We ran r²SCAN+rVV10 on CuRb₂F₄ [P2₁/c] and found that its mean atomic volume is 17.7 Å^3/atom.
When LuPd2Sn [Fm-3m] is calculated with DFT (PBE), the mean atomic volume is 19.0 Å^3/atom. In the lab, it shows a volume of 18.34 Å³/atom (diffraction).
We ran DFT (PBE) on Hg₂Ba₃As₄ [C2/m] and found that its mean atomic volume is 30.5 Å^3/atom.
We ran DFT (r2SCAN) on Al₂Zn₆Cd₄Ba₃ [I4/mmm] and found that its mean atomic volume is 23.9 Å^3/atom.
When Zr₂HfO₅Te [P3̄m1] is calculated with r²SCAN+rVV10, the mean atomic volume is 13.9 Å^3/atom.
When SnBiBaTlTe₅ [Cmc2₁] is calculated with r²SCAN+rVV10, the mean atomic volume is 36.2 Å^3/atom.
When vanadium tetrafluoride [I4₁md] is calculated with r²SCAN+U, the mean atomic volume is 12.4 Å^3/atom. Experimentally, VF4 (P21/c) has a volume of 12.83 Å³/atom (diffraction).
We ran r²SCAN+U on MnPO₄·H₂O [C2/c] and found that its mean atomic volume is 9.9 Å^3/atom. Measurements on it find a volume of 9.05 Å³/atom (4 K, diffraction).